## FeSb2 in Pnnm
r2SCAN+rVV10 results
maximum on-site magnetic moment: 1.98 μB
Js: 0.00 T
absolute value of the spin polarization at EF: 0.00 %
lowest energy among non-FM spin configurations, referenced to FM: -6.8 meV per magnetic atom

## EuAg4Ga in Cmmm
DFT (r2SCAN) results
remark: the magnetic order is undecided
maximum on-site magnetic moment: 6.85 μB
Js: 0.00 T
absolute value of the spin polarization at EF: 0.00 %
lowest energy among non-FM spin configurations, referenced to FM: -1 meV per magnetic atom

## calcium iron titanium oxide (Ca3Fe2TiO8) in P21, #4
r2SCAN+U results
maximum on-site magnetic moment: 3.96 μB
Js: 0.00 T
lowest energy among non-FM spin configurations, referenced to FM: -103 meV per magnetic atom

## manganese tungsten sulfide (MnW7S16) in P-6m2, #187
HSE06+D3 results
maximum on-site magnetic moment: 3.36 μB
Js: 0.03 T

## Sr3FeRhO6 in R-3c
DFT (r2SCAN) results
remark: the magnetic order is undecided
maximum on-site magnetic moment: 3.86 μB
Js: 0.40 T
lowest energy among non-FM spin configurations, referenced to FM: 0.0 meV per magnetic atom

## intermetallic Ti3NiZn2 in P4/mmm, #123
r2SCAN+rVV10 results
maximum on-site magnetic moment: 0.66 μB
Js: 0.19 T
absolute value of the spin polarization at EF: 5 %

## bcc cobalt
DFT (r2SCAN) results
maximum on-site magnetic moment: 2.03 μB
Js: 2.04 T
absolute value of the spin polarization at EF: 72 %
lowest energy among non-FM spin configurations, referenced to FM: 324 meV per magnetic atom
measured: Co (Im-3m): ordered moment 1.7 μB (film, for Co); Co (bcc, Im-3m): saturation magnetisation 0.901 T (1.1 nm film on GaAs(001))

## intermetallic La16Al13 in P-62m, #189
DFT (r2SCAN) results
remark: the magnetic order is undecided
maximum on-site magnetic moment: 0.12 μB
Js: 0.01 T
absolute value of the spin polarization at EF: 4 %
lowest energy among non-FM spin configurations, referenced to FM: 2 meV per magnetic atom

## yttrium cobalt germanide (Y2Co3Ge5) in Ibam, #72
DFT (r2SCAN) results
maximum on-site magnetic moment: 0.93 μB
Js: 0.06 T
absolute value of the spin polarization at EF: 9 %
lowest energy among non-FM spin configurations, referenced to FM: 6 meV per magnetic atom

## CrSnAsO6 in P312, #149
r2SCAN+U results
maximum on-site magnetic moment: 2.37 μB
Js: 0.00 T
lowest energy among non-FM spin configurations, referenced to FM: -7 meV per magnetic atom

## calcium cobalt tin oxide (Ca3Co16SnO32) in R3m, #160
r2SCAN+U results
maximum on-site magnetic moment: 1.02 μB
Js: 0.00 T
lowest energy among non-FM spin configurations, referenced to FM: -4 meV per magnetic atom

## yttrium gallium silicide (Y2GaSi) in Amm2, #38
DFT (r2SCAN) results
maximum on-site magnetic moment: 0.11 μB
Js: 0.00 T
absolute value of the spin polarization at EF: 0.00 %
lowest energy among non-FM spin configurations, referenced to FM: -13 meV per magnetic atom

## ScMnOs in Cmcm
DFT (r2SCAN) results
maximum on-site magnetic moment: 3.27 μB
Js: 0.04 T
absolute value of the spin polarization at EF: 12 %
lowest energy among non-FM spin configurations, referenced to FM: -156 meV per magnetic atom

## copper cadmium cobalt oxide (Cu16Cd7CoO32) in C2, #5
r2SCAN+U results
remark: the magnetic order is undecided
maximum on-site magnetic moment: 2.70 μB
Js: 0.06 T
lowest energy among non-FM spin configurations, referenced to FM: 0.0 meV per magnetic atom

## intermetallic Mg5MnRh6 in Cmmm, #65
DFT (r2SCAN) results
maximum on-site magnetic moment: 3.70 μB
Js: 0.00 T
absolute value of the spin polarization at EF: 0.00 %
lowest energy among non-FM spin configurations, referenced to FM: -75 meV per magnetic atom

## trimanganese silicide in I4mm, #107
DFT (r2SCAN) results
maximum on-site magnetic moment: 3.16 μB
Js: 0.00 T
absolute value of the spin polarization at EF: 0.00 %
measured: Mn3Si (DO3, Fm-3m): ordered moment 0.19 μB (for Mn, A,C site)